First-principles data

crystal	symmetry	case	theory	remark	highest zone-center phonon frequency [cm-1]	experiment
AuNaSe2	C2/m, monoclinic	-	PET-OMAD-S (machine-learned potential)	without LO-TO splitting	217	AuNaSe2 (P21/c): highest zone-centre phonon 236 cm⁻¹ (powder, far-IR absorption)
TlCoSi	P2_1/m, monoclinic	-	MACE-MPA-0 (machine-learned potential)	without LO-TO splitting	325	-
ThLi2K2O4	C2/m, monoclinic	-1.5% biaxial strain in the (001) plane	DFT (PBEsol)	without LO-TO splitting	562	-
Ga3BN2As2	Cm, monoclinic	-	DFT (PBEsol)	without LO-TO splitting	825	-
Ti2Al	P63/mmc	-	DFT (PBEsol)	without LO-TO splitting	360	-
AlLiTe2O8	C2/m, monoclinic	-	r²SCAN+D3(BJ)	without LO-TO splitting	873	-
As2S3	Pnma, orthorhombic	-	r²SCAN+D3(BJ)	without LO-TO splitting	403	-
Zn2Si2PAs3	C2	-	DFT (PBEsol)	without LO-TO splitting	452	-
K2Fr2OI2	I4/mmm, tetragonal	-	optPBE-vdW	without LO-TO splitting	239	-
Ba2CuPtGe6	Amm2	-	MACE-MPA-0 (machine-learned potential)	without LO-TO splitting	187	-
Ru3Pt	Pm-3m, cubic	-	DFT (r2SCAN)	without LO-TO splitting	187	-
PtAgRbF6	P312, trigonal	-	DFT (r2SCAN)	without LO-TO splitting	579	-
ZnAgHfMg	F-43m, cubic	-	DFT (r2SCAN)	without LO-TO splitting	247	-
GaSnCsF6	P1, triclinic	-	DFT (PBEsol)	without LO-TO splitting	530	-
MnCuGdGe2	I-4m2, tetragonal	-1.2% biaxial strain in the (100) plane	SevenNet-l3i5 (machine-learned potential)	without LO-TO splitting	224	-
ZrRb2Cl2Br4	C2/m, monoclinic	+1% uniaxial strain along [010]	DFT (r2SCAN)	without LO-TO splitting	306	-
KNaCdSe2	I-4m2	-	PET-OMAD-S (machine-learned potential)	without LO-TO splitting	247	-
PtCaN	P4/mmm, tetragonal	-	rev-vdW-DF2	without LO-TO splitting	835	-
InRh4TiMg2	P4/mmm, tetragonal	-	DFT (PBEsol)	without LO-TO splitting	339	-
HfZrAu2	P4mm	-	DFT (PBEsol)	without LO-TO splitting	200	-
CuSbS	Pnma	-	PET-OMAD-S (machine-learned potential)	without LO-TO splitting	321	-
Ga6InAs5Sb2	Imm2, orthorhombic	at 1.5 GPa	PET-OMat-S (machine-learned potential)	without LO-TO splitting	257	-
CdMgLi2As2	P-4m2, tetragonal	-	PET-MAD-S 1.6+D3(BJ) (machine-learned potential)	without LO-TO splitting	379	-
Pd3ZrB	Pm-3m, cubic	-	DFT (PBEsol)	without LO-TO splitting	511	-
SnSrCl6	Fm-3m, cubic	-	DFT (r2SCAN)	without LO-TO splitting	334	-
ordered Sn0.4375Ge0.5625	P3m1, trigonal	-	PET-OMAD-S (machine-learned potential)	without LO-TO splitting	244	-
Zn6AuPdIr4	I4/mmm, tetragonal	+1% uniaxial strain along [001]	PET-MAD-S 1.6 (machine-learned potential)	without LO-TO splitting	230	-
WSeTe	C2/m	-2% biaxial strain in the (100) plane	r²SCAN+D3(BJ)	without LO-TO splitting	299	-
L12 Pt3Ag	Pm-3m	-	AM05	without LO-TO splitting	208	-
Co2Cr	P6_3/mmc, hexagonal	-	SevenNet-l3i5 (machine-learned potential)	without LO-TO splitting	264	-
Zn2CdMgO4	Cmmm, orthorhombic	+0.75% shear strain between [010] and [001]	DFT (PBEsol)	without LO-TO splitting	541	-
ZrPtCoZn	I-4m2	-	PET-OMat-S (machine-learned potential)	without LO-TO splitting	199	-